{"compound": "Sr2Pt7AlAs3", "space_group": "I-4m2", "method": "PBEsol", "formation energy [eV per atom]": -0.77}
{"compound": "ZnCa3O", "space_group": "Imma, No. 74", "method": "r2SCAN+rVV10", "formation energy [eV per atom]": -1.36}
{"compound": "RuSb", "space_group": "Pnma, No. 62", "method": "PBEsol", "formation energy [eV per atom]": -0.12}
{"compound": "Mo2GaB", "space_group": "P63/mmc", "method": "r²SCAN", "formation energy [eV per atom]": -0.26}
{"compound": "Ti2Ge", "space_group": "P-62m", "method": "PBEsol", "formation energy [eV per atom]": -0.68}
{"compound": "Al7CuSr2", "space_group": "P-4m2, No. 115", "method": "revTPSS", "formation energy [eV per atom]": -0.18}
{"compound": "dihafnium sulfide", "space_group": "P63/mmc, No. 194", "method": "r²SCAN", "formation energy [eV per atom]": -1.17}
{"compound": "In2Se5", "space_group": "C2/m, No. 12", "method": "r2SCAN+rVV10", "formation energy [eV per atom]": -0.43}
{"compound": "Ba3Au2", "space_group": "R-3", "method": "r2SCAN+rVV10", "formation energy [eV per atom]": -0.63}
{"compound": "lutetium digermanate", "space_group": "C2/m, No. 12", "method": "r²SCAN", "formation energy [eV per atom]": -2.79}
{"compound": "VMnLiO4", "space_group": "Cmcm, No. 63", "method": "HSE06", "formation energy [eV per atom]": -2.35}
{"compound": "stannite copper zinc tin sulphide", "method": "r²SCAN", "formation energy [eV per atom]": -0.57, "experiment": "Cu2ZnSnS4 (I-4): formation enthalpy -467.6 kJ/mol"}
{"compound": "Ag2Y", "space_group": "I4/mmm, No. 139", "method": "r2SCAN+rVV10", "formation energy [eV per atom]": -0.31, "experiment": "formation enthalpy -79.8 kJ/mol, or -0.2757 eV/atom (high-temperature direct synthesis calorimetry)"}
{"compound": "AlMn5", "space_group": "Cmmm, No. 65", "method": "r²SCAN", "formation energy [eV per atom]": -0.10}
{"compound": "ordered ZrSn0.125Si0.875", "space_group": "P-1, No. 2", "method": "r²SCAN", "formation energy [eV per atom]": -0.89}
{"compound": "Zn2Ni9Y", "space_group": "P4/mbm, No. 127", "method": "r²SCAN", "formation energy [eV per atom]": -0.21}
{"compound": "Ba7VO16", "space_group": "Cm, No. 8", "method": "PBE0", "formation energy [eV per atom]": -1.92}
{"compound": "GdTeBr", "space_group": "Pmmn, No. 59", "method": "r²SCAN", "formation energy [eV per atom]": -1.85}
{"compound": "Bi2Ti3", "space_group": "R-3m, No. 166", "method": "r²SCAN", "formation energy [eV per atom]": -0.23}
{"compound": "ZnSc2N", "space_group": "Cmcm, No. 63", "method": "r²SCAN", "formation energy [eV per atom]": -1.24}
{"compound": "sodium potassium fluorosilicate", "space_group": "Pnma, No. 62", "method": "r²SCAN", "formation energy [eV per atom]": -3.38}
{"compound": "AlIn2AgAs2Te2", "space_group": "P-4m2, No. 115", "method": "r2SCAN+rVV10", "formation energy [eV per atom]": -0.37}
{"compound": "Ta8InLa7O8N16", "space_group": "Cm, No. 8", "method": "HSE06", "formation energy [eV per atom]": -1.90}
{"compound": "In2HgCu2S5", "space_group": "Cm, No. 8", "method": "r²SCAN", "formation energy [eV per atom]": -0.55}
{"compound": "Zr7N8", "space_group": "C2/m", "method": "r2SCAN+rVV10", "formation energy [eV per atom]": -1.96}
{"compound": "Ba7RhTi20O36", "space_group": "P1", "method": "r2SCAN+U", "formation energy [eV per atom]": -2.97}
{"compound": "Al2InY2", "space_group": "Cmmm, No. 65", "method": "r2SCAN+rVV10", "formation energy [eV per atom]": -0.58}
{"compound": "ZnMgSeS", "space_group": "P3m1, No. 156", "method": "r²SCAN", "formation energy [eV per atom]": -1.24}
{"compound": "CuPN2", "space_group": "I-42d", "method": "rev-vdW-DF2", "formation energy [eV per atom]": -0.23}
{"compound": "Ru7Ta", "space_group": "P-6m2, No. 187", "method": "r²SCAN", "formation energy [eV per atom]": -0.10}
{"compound": "WBSe", "space_group": "R-3m, No. 166", "method": "r2SCAN+rVV10", "formation energy [eV per atom]": -0.33}
{"compound": "La3Te4", "space_group": "I-43d, No. 220", "method": "PBEsol", "formation energy [eV per atom]": -1.62}